Task: estimate the r2SCAN+D4 result for La5BaSe8 [I-4, No. 82] (using the BaLa5S8 cell parameters).
Answer: D(E) averaged from about 0.4 eV below to about 0.4 eV above EF 0.513 states/eV per atom

Task: estimate the GW (G₀W₀@PBE) result for In2Zn2O5 [P-3m1].
Answer: calculated Eg (direct) 2.029 eV

Q: What does DFT (LDA) give for Sr2Ge3S8 [C2/m, No. 12] (remark: doubtful: it includes the strain energy of another functional's geometry)?
A: The heat of formation is -0.9 eV per atom.

Q: What does PET-OMat-S (machine-learned potential) give for GdCuSTe [R-3m] (remark: without LO-TO splitting)?
A: The highest-frequency Γ mode without LO–TO splitting is 272 cm^-1.

Task: estimate the DFT (PBEsol) result for CsCl-type AlPd (-0.8% biaxial strain parallel to (001)) (remark: doubtful: the k-mesh, or the interpolation on it, may be too coarse).
Answer: mean atomic volume 14 Å³/atom

Task: estimate the MVS result for nickel digermanide (NiGe2) [C2/m, No. 12] (+3% uniaxial deformation along [100]).
Answer: D(E) averaged from about 0.2 eV below to about 0.2 eV above EF 0.322 states/eV per atom

Q: What does AM05 give for NbZr2HfS8 [I4/mmm, No. 139] (remark: doubtful: it includes the strain energy of another functional's geometry)?
A: The heat of formation is -1.1 eV per atom.

Task: estimate the DFT (r2SCAN) result for MnPt7Si2 [I4/mmm].
Answer: D(E) averaged from about 0.2 eV below to about 0.2 eV above EF 0.406 states/eV per atom, degree of spin polarisation around EF -4.84 % and largest local spin magnetic moment μ_spin 4.089 Bohr magnetons

Q: What does DFT (PBEsol) give for ordered In1.5Ga1.5NAs2 [P3m1, No. 156]?
A: The minimum optical phonon frequency ω_min at the Γ point (imaginary modes negative) is 31.00 cm^-1.

Task: estimate the PET-OMAD-S (machine-learned potential) result for InRh2Nb2Sb [I-42d, No. 122] (remark: without LO-TO splitting).
Answer: highest-frequency Γ mode without LO–TO splitting 239 cm^-1

Task: estimate the r2SCAN-L result for PbHg4SeTe4 [Imm2].
Answer: mean atomic volume 37 Å³/atom

Q: What does mTASK give for Al4CdSb4S [R3m, No. 160]?
A: The conduction-band effective mass is 0.26 m_e.

Q: What does DFT (r2SCAN) give for GaLi2RhSc4 [R-3m, No. 166]?
A: The ρ is 4.113 g/cc, the mean distance to the closest neighbouring atom is 2.822 angstrom, the cell parameter a is 4.697 angstrom, the lattice constant c is 23.23 angstrom and the average of the 14 shortest interatomic distances from the Li site is 3.078 angstrom.

Q: What does DFT (PBEsol) give for Cu3TiZr2 [P4/mmm, No. 123]?
A: The mean atomic volume is 16 Å³/atom.

Task: estimate the DFT (r2SCAN) result for Sn4PdRhBa2 [Amm2, No. 38] (-3% biaxial strain parallel to (100)).
Answer: mean atomic volume 27 Å³/atom

Task: estimate the PET-OMat-S (machine-learned potential) result for SnNi3 [I4/mmm, No. 139].
Answer: second-order elastic constant C44 84.16 GPa, νH 0.347, longitudinal acoustic velocity (polycrystalline average) 5.003 km/s, transverse elastic wave velocity in the polycrystal 2.421 km/s and elastic-constant Debye temperature TD 345.2 K

Q: What does DFT (r2SCAN) give for ordered Mg0.25Cd0.25Hg0.5Te [P4mm, No. 99]?
A: The D(E) averaged from about 0.2 eV below to about 0.2 eV above EF is 0.469 states/eV per atom.

Q: What does DFT (LDA) give for AuKS2 [Cmcm, No. 63]?
A: The conduction-band effective mass is 0.52 m_e.

Task: estimate the SCAN result for GaInAl4P4As2 [Cm, No. 8] (+4.5% uniaxial deformation along [001]).
Answer: hole effective mass (harmonic mean over directions) 0.252 m_e

Task: estimate the PET-OMat-S (machine-learned potential) result for NiRhCr5V [Pmm2, No. 25].
Answer: mean atomic volume 12 Å³/atom

Q: What does SevenNet-l3i5 (machine-learned potential) give for AuSr2LiO4 [P4/mmm, No. 123] (remark: without LO-TO splitting)?
A: The highest-frequency Γ mode without LO–TO splitting is 571 cm^-1.

Task: estimate the PET-OMat-S (machine-learned potential) result for Sn2Cu3Co3 [Amm2, No. 38].
Answer: GH 53.02 GPa, VRH Young's modulus 140.2 GPa, νH 0.322, longitudinal acoustic velocity (polycrystalline average) 4.668 km/s, transverse elastic wave velocity in the polycrystal 2.392 km/s and elastic-constant Debye temperature TD 334.6 K

Q: What does WC give for CuPd2Fe [I4/mmm, No. 139] (↑↑↓↓)?
A: The largest local spin magnetic moment μ_spin is 3.171 Bohr magnetons and the energy relative to the FM-initialized state is 83.17 meV per Fe atom.

Task: estimate the MACE-MPA-0+D3(BJ) (machine-learned potential) result for barium aluminum tantalate (Ba2AlTaO6) [Fm-3m, No. 225].
Answer: heat of formation -3.2 eV per atom

Q: What does PET-OMat-S (machine-learned potential) give for ordered CdS0.2Se0.8 [I4/m, No. 87]?
A: The GH is 30.30 GPa, the VRH Young's modulus is 77.95 GPa, the second-order elastic constant C11 is 103.3 GPa, the second-order elastic constant C12 is 40.23 GPa, the second-order elastic constant C13 is 38.43 GPa and the second-order elastic constant C33 is 106.7 GPa.

Task: estimate the DFT (r2SCAN) result for Al4Ir3Co2 [Pmmm, No. 47] (using the Co2Cu3Al4 cell parameters).
Answer: magnetic moment 0.4 μ_B/atom

Q: What does PET-MAD-S 1.6 (machine-learned potential) give for BaGeBr6 [Fm-3m, No. 225]?
A: The GH is 4.03 GPa, the VRH Young's modulus is 11.31 GPa, the second-order elastic constant C11 is 41.63 GPa, the second-order elastic constant C12 is 8.53 GPa, the second-order elastic constant C44 is 0.65 GPa and the νH is 0.404.

Task: estimate the DFT (PBEsol) result for B2PAs [R3m, No. 160].
Answer: minimum optical phonon frequency ω_min at the Γ point (imaginary modes negative) 177.2 cm^-1, mean electronic dielectric constant ε∞ 9.621, long-wavelength refractive index n∞ averaged over polarisation directions 3.102 and Δn (ne − no) 0.018

Q: What does r2SCAN+D3(BJ) give for C14H10N4O4 [P-1, No. 2] (at a pressure of 0.5 GPa)?
A: The mean atomic volume is 10 Å³/atom.
Experiment gives C14H10N4O4 (P-1) at ambient pressure a volume of 10.53 Å³/atom (298 K, diffraction).

Task: estimate the hybrid DFT (HSE06) result for orthorhombic zinc silicon nitride [Pna2_1, No. 33] (shear strain of +4.5% between the [001] and [100] directions).
Answer: mean distance to the closest neighbouring atom 1.811 angstrom, minimum distance from Si to its nearest neighbors 1.728 angstrom and distance from Si to its farthest first-shell neighbor 1.753 angstrom

Q: What does hybrid DFT (HSE06) give for IrCo5Ag2 [Amm2]?
A: The D(E) averaged from about 0.2 eV below to about 0.2 eV above EF is 0.274 states/eV per atom, the degree of spin polarisation around EF is -35.32 % and the largest local spin magnetic moment μ_spin is 2.274 Bohr magnetons.

Task: estimate the BLYP result for ordered Sn0.4Si0.2Ge0.4 [R3m, No. 160] (+1.2% biaxial strain parallel to (0001)).
Answer: D(E) averaged from about 0.2 eV below to about 0.2 eV above EF 0.075 states/eV per atom